We ran MACE-MPA-0 (machine-learned potential) on TiPtAl2 (space group P4/mmm) and found that its mean atomic volume is 15 Å³ per atom.
We ran DFT-PBEsol on RaSrSTe (space group P2_1/m) (Pm site ordering, fraction of unlike pairs = 50%) and found that its mean atomic volume is 35 Å³ per atom.
When CaIrPb2 (space group Cmcm) is calculated with DFT-PBEsol, the mean atomic volume is 24 Å³ per atom.
When americium trichloride (AmCl3) (space group P6_3/m) is calculated with DFT-PBEsol, the mean atomic volume is 24 Å³ per atom. When AmCl3 (P63/m) is measured, the volume is 24.86 Å³/atom (diffraction).
When GaAl3As4 (space group P-43m) is calculated with DFT-PBEsol, the mean atomic volume is 23 Å³ per atom.
When Pt3Al (space group Pm-3m) (-0.8% biaxial strain in the (110) plane) is calculated with LAK, the mean atomic volume is 15 Å³ per atom.
We ran rMS-RPBEl on LaTa2Sn2 (space group I4/mmm) and found that its mean atomic volume is 24 Å³ per atom.
We ran DFT-PBEsol on Sr2RuMnO6 (space group P4/mcc) (remark: doubtful) and found that its mean atomic volume is 11 Å³ per atom.